Simulation summary

SrZnNF (P4/nmm) by GW (G0W0@PBE) -> theoretical min. direct gap 2.342 eV
Pb₂SSe (R3̄m), under uniaxial strain of -1.5% in the [11̄00] direction, other dimensions fixed by GGA-PBE -> theoretical min. direct gap 0.410 eV [observed: unstrained PbS0.5Se0.5 (alloy, Fm-3m): band gap 0.33 eV (300 K)]
SnSi₃ (P4̄m2) by PBE0 -> theoretical min. direct gap 1.841 eV
Zn₂SSe (P4̄m2) by GLLB-SC -> theoretical min. direct gap 2.629 eV
hexagonal Ge₂Sb₂Te₅, uniaxial strain ∥ [11̄00]: +1% by PBE0@PBE -> theoretical min. direct gap 0.984 eV [observed: unstrained Ge2Sb2Te5 (hexagonal, P-3m1): optical gap 0.5 eV]
ZrGeO4 (P-421m) by HSE -> theoretical min. direct gap 4.044 eV
Sb4Se3S3 (Pmn21), -1.6% biaxial strain in the (010) plane by PBE0@PBE -> theoretical min. direct gap 1.944 eV [observed: Sb4Se3S3 (alloy, Pnma): band gap 1.33 eV (nanostructure, optical absorption)]
Mg₃ZnO₄ (Cmmm) by r²SCAN -> theoretical min. direct gap 4.184 eV
weberite-type Y₃TaO₇ (C222₁), uniaxial strain ∥ [010]: -2% by optB88-vdW -> theoretical min. direct gap 3.850 eV
K4ZnAs2 (R-3m) by HSE06@PBE -> theoretical min. direct gap 1.456 eV
Tl₂SnCl₆ (Fm3̄m), (110)-plane biaxial strain: +1.6%, cell clamped out of plane by HSE06@PBE -> theoretical min. direct gap 3.781 eV
CdZnW₂O₈ (P2) by PBE0@PBE -> theoretical min. direct gap 5.459 eV
cubic Cs3Sb (Fm-3m), -3% uniaxial strain along [110] by r²SCAN -> theoretical min. direct gap 1.479 eV [observed: unstrained Cs3Sb (alloy, Fd-3m): band gap 1.6 eV (300 K)]
SnSSe, 2D sheet by HSEsol -> theoretical min. direct gap 1.135 eV
trigonal Te, uniaxial strain ∥ [112̄0]: +1.6% by r²SCAN -> theoretical min. direct gap 0.175 eV [observed: unstrained Te (P3121): band gap 0.32 eV (300 K, direct)]
CsRbCa2I6 (P4/mmm), on the lattice of CsRbPb2I6 by HSE06@PBE -> theoretical min. direct gap 4.731 eV
Sr₂HfZrO₆ (Pmna) by HSE06@PBE -> theoretical min. direct gap 5.643 eV
WSSe (P-6m2), -2.4% biaxial strain in the (0001) plane by r²SCAN+rVV10 -> theoretical min. direct gap 1.901 eV [observed: WSSe (alloy, P63/mmc): optical gap 1.77 eV (1 layer, micro-photoluminescence peak)]
WO2, sheet by r²SCAN -> theoretical min. direct gap 2.155 eV
GaAlNP (P3m1), (0001)-plane biaxial strain: +1% by HSE -> theoretical min. direct gap 0.174 eV
rutile-type ZrO2 (P42/mnm) by HSEsol -> theoretical min. direct gap 5.112 eV [observed: ZrO2 (monoclinic, P21/c): smallest direct gap 5.3 eV (electron energy loss spectroscopy)]
MoSi2-type OsAl₂ by GGA-PBE -> theoretical min. direct gap 1.216 eV
RuSe₂ (Pa3̄) by LDA (remark: doubtful: the gap is so narrow that the bands may be crossed or inverted) -> theoretical min. direct gap 0.523 eV
MgGeN2 (P3m1) by r²SCAN+D3(BJ) -> theoretical min. direct gap 0.650 eV [observed: MgGeN2 (Pna21): band gap 4.28 eV (film, optical transmittance)]